Simulation summary

DFT (PBE) run on Mn3ZnF8 in No. 10 finished: cell volume per atom = 13.3 Å3/atom
PET-OMAD-S (machine-learned potential) run on Ga2PN in No. 156 finished: cell volume per atom = 15.5 Å3/atom
DFT (PBEsol) run on CuPt-ordered In2AsSb in R3m finished: cell volume per atom = 31.4 Å3/atom
SevenNet-0 (machine-learned potential) run on Cu2Al3 in No. 166 finished: cell volume per atom = 14.2 Å3/atom
rigid-ion Morse (force field) run on SrCu2O2 in No. 141 (remark: doubtful: it relaxed to a cell whose proportions differ from the given one's by over 8%) finished: cell volume per atom = 13.7 Å3/atom
r2SCAN meta-GGA run on wurtzite AlSb in No. 186 finished: cell volume per atom = 29.5 Å3/atom; vs experimental value: AlSb (F-43m): volume 28.86 Å³/atom (diffraction)
r2SCAN meta-GGA run on Pb4HfZrTi2O12 in No. 107 finished: cell volume per atom = 13.6 Å3/atom
MACE-MPA-0 (machine-learned potential) run on AuAlO2 in No. 166 finished: cell volume per atom = 11.5 Å3/atom